Simulation summary

compound & symmetry & system & method & remark & result & observed \\
\hline
CdHg5S5Se & P3m1 & - & r2SCAN & - & V/N 27 Å3/atom & - \\
WTi$_{2}$Ge$_{3}$ & Amm2, no. 38 & - & PET-OMat-S (machine-learned potential) & - & G$_{Hill}$ 55.03 GPa; Young's modulus (Voigt–Reuss–Hill average) 144.8 GPa; Poisson's ratio (Hill) 0.315; polycrystalline longitudinal elastic wave velocity v$_{l}$ 4.856 km s⁻¹; polycrystalline transverse sound velocity 2.522 km s⁻¹; Θ$_{D}$ (elastic) 334.1 K & - \\
Ca5B3O9F & Cm & - & r2SCAN & - & cell length a 8.145 Å; length of lattice vector b 16.08 Å; unit-cell parameter c 3.541 Å; density 2.885 g/cm³; mean NN distance 1.692 Å; β angle of the conventional unit cell 100.7 degrees & a = 8.129, b = 16.051, c = 3.539 Å (diffraction structure determination, on the paper's own axes) \\
Y$_{2}$PdMn$_{3}$Sn$_{4}$ & P$\bar{4}$m2, no. 115 & on the lattice of Y2PdMn3Ga4 & AM05 & - & calculated band gap E$_{g}$ 0.0 eV & - \\
CsLaCdTe$_{3}$ & Cmcm, no. 63 & +0.75% uniaxial strain along [100] & HSE06 & - & first-shell Cd bond distance (max.) 2.918 Å; average lateral strain -0.222 % & - \\
gamma-Ni$_{2}$SiO$_{4}$ & - & - & rigid-ion Morse (force field) & - & V/N 9 Å3/atom & volume = 9.30 Å³/atom (293 K, diffraction) \\
K$_{2}$Mg$_{2}$SbBi & P4mm, no. 99 & - & LDA & doubtful & harmonic average of the effective mass of holes over crystal directions 0.460 m_0 & - \\
WMoRuNi & Pmm2, no. 25 & - & RPA@r²SCAN & - & formation energy 0.1 eV per atom & - \\